First-principles data

compound	symmetry	system	measured	theory	remark	result
GaAlBi2	P-4m2, tetragonal	using the GaAlSb2 cell parameters	-	PBE	doubtful	GH 17.65 GPa; Young's modulus E in the Hill approximation 48.14 GPa; single-crystal elastic constant C11 84.17 GPa; single-crystal elastic constant C12 42.33 GPa; single-crystal elastic constant C13 49.77 GPa; single-crystal elastic constant C33 76.97 GPa
corundum-type In2O3	R-3c	+1.5% shear strain between [1-100] and [0001]	-	r2SCAN	doubtful	harmonic mean of the directional hole effective masses 1.622 m₀
B2 AuMg	Pm-3m, cubic	-	volume 17.48 Å³/atom (diffraction)	PBEsol	-	average volume per atom 17.3 Å³ per atom
Ca3Cu2FeO6	P4/mmm, tetragonal	biaxial ε∥ = +1.5%, (001) plane	-	PBEsol	-	average volume per atom 11.9 Å³ per atom
CoBN2	P-3m1, trigonal	under an applied pressure of 8 GPa	-	LDA	-	near-Fermi-level density of states (DOS, window half-width ≈ 0.2 eV) 0.328 states/eV per atom
HfTiIr2Si4	Pm, monoclinic	under an applied pressure of 6 GPa	-	PBEsol	-	calculated bandgap energy 0.00 eV
FeSb2	Pnnm, orthorhombic	biaxial ε∥ = -1.5%, (010) plane	unstrained FeSb2 (Pnnm): volume 20.32 Å³/atom (diffraction)	MACE-MPA-0 (machine-learned potential)	-	average volume per atom 19.7 Å³ per atom
TaNbC2	R-3m, rhombohedral	under an applied pressure of 6 GPa	-	PET-OMat-S (machine-learned potential)	without LO-TO splitting	top zone-centre optical mode 669 cm^-1
Li2CrTe2	P-4m2, tetragonal	-	-	WC	-	net magnetic moment μ 0.80 Bohr magnetons per atom
alpha-Co	P63/mmc, hexagonal	-	-	MEAM (force field)	-	E − E_bcc -47.30 meV/atom
HgAs2O6	P-31m, trigonal	-	-	PET-OMat-S (machine-learned potential)	-	lowest ω_opt(Γ) (< 0 if imaginary) 94.63 cm^-1
MgHgSeTe	Pmm2	-	-	HSE06	-	calculated bandgap energy 1.10 eV